HSE06@PBE run on silicon dioxide (Pna2_1) finished: calculated band gap = 7.51 eV; vs experimental value: SiO2 (amorphous, fused silica): band gap 9.0 eV (298 K)
LDA run on In3AlP2As2 (R3m) (remark: doubtful: the gap is so narrow that the bands may be crossed or inverted) finished: calculated band gap = 0.10 eV
B3LYP run on BaCaTi2O6 (Imm2), (100) in-plane biaxial strain of +2% finished: calculated band gap = 4.12 eV
RPBE run on Pb2ZrSnO6 (P4/mmm) finished: calculated band gap = 1.79 eV
optB86b-vdW run on TiSnF8, isolated sheet finished: calculated band gap = 3.93 eV
GW (G0W0@PBE) run on C (Ia-3) finished: calculated band gap = 3.53 eV; vs experimental value: C (diamond, Fd-3m): band gap 5.47 eV (300 K)
GW (G0W0@PBE) run on beryllium sulphide (F-43m), using the BeSe cell parameters finished: calculated band gap = 4.83 eV; vs experimental value: unstrained BeS (F-43m): band gap 5.5 eV
LAK run on SnGeSi (Imm2), +1% uniaxial strain along [100] (remark: doubtful: the gap is so narrow that the bands may be crossed or inverted) finished: calculated band gap = 0.13 eV
PBE run on silver(I) selenide (P2_1/c), using the Ag2Te cell parameters finished: calculated band gap = 0.00 eV; vs experimental value: unstrained Ag2Se (P212121): band gap 0.2 eV (polycrystal)
PBEsol run on InGaTe3 (P63/mmc) finished: calculated band gap = 0.00 eV
HSE06@PBE run on rutile hafnia, (001) in-plane biaxial strain of -0.8% finished: calculated band gap = 5.90 eV; vs experimental value: unstrained HfO2 (phase not stated): band gap 5.5 eV (approximate)
PBEsol run on ZrTiSi4 (F222), -1.2% uniaxial strain along [100] finished: calculated band gap = 0.00 eV
r2SCAN+D3(BJ)-ATM run on chalcopyrite copper gallium telluride (I-42d), +1.6% biaxial (001) strain at constant perpendicular cell length finished: calculated band gap = 0.63 eV; vs experimental value: unstrained CuGaTe2 (chalcopyrite, I-42d): band gap 1.24 eV (direct)
LDA run on WSTe (R3m) finished: calculated band gap = 0.41 eV
HSE06@PBE run on BaSrSb4O12 (P2/m), (001) in-plane biaxial strain of -2.25% finished: calculated band gap = 4.88 eV
r2SCAN run on CsCl-type AlRu finished: calculated band gap = 0.00 eV; vs experimental value: band gap 0 eV (metallic, no gap)
r2SCANh run on Ca2Ti2MnO8 (C2/m) finished: calculated band gap = 3.74 eV
r2SCAN run on Hf3Zr2O10 (I4/mmm) finished: calculated band gap = 3.98 eV
r2SCAN run on Zr2HfO6 (P-3m1) finished: calculated band gap = 3.95 eV
HSE06@PBE run on InAl3Sb4 (Pmm2), (100) in-plane biaxial strain of -1.5% finished: calculated band gap = 1.30 eV
PBE+SOC run on SnSi3 (R3m), on the lattice of GeSi3 finished: calculated band gap = 0.00 eV
LDA run on BN (Fmm2), +1.5% biaxial strain in the (010) plane, other dimensions held finished: calculated band gap = 3.25 eV; vs experimental value: unstrained BN (h-BN, P63/mmc): band gap 5.97 eV (approximate)
r2SCAN run on ZrNbN2 (P3m1), shear strain of +2.25% between the [1-100] and [0001] directions finished: calculated band gap = 0.00 eV
HSEsol run on K3Cl2I (P-6m2) finished: calculated band gap = 4.47 eV
HSE06@PBE run on indium(III) oxide (C2/m) finished: calculated band gap = 2.19 eV; vs experimental value: In2O3 (bixbyite, Ia-3): band gap 2.7 eV (indirect, from optical absorption, approximate)
r2SCAN run on TaSbO5 (I4mm) finished: calculated band gap = 2.30 eV
PBE0@PBE run on InGaS2 (R3m) finished: calculated band gap = 2.26 eV
GLLB-SC run on In2GaP3 (Cm), (001) in-plane biaxial strain of -1% finished: calculated band gap = 1.81 eV
GW (G0W0@LDA) run on STO (P4mm) finished: calculated band gap = 3.45 eV; vs experimental value: SrTiO3 (perovskite, Pm-3m): band gap 3.25 eV (ellipsometry)
HSE06@PBE run on MgCd2SnO4 (Amm2), -1% uniaxial strain along [010] finished: calculated band gap = 1.12 eV
PBEsol run on GeSiO4 (C2), on the lattice of SnSiO4 finished: calculated band gap = 4.07 eV
vdW-DF-cx+U run on MgZnO2 (Cmmm), (001) in-plane biaxial strain of -1.6% finished: calculated band gap = 2.39 eV; vs experimental value: Mg0.5Zn0.5O (alloy): band gap 4.5 eV (film, metastable solid solution)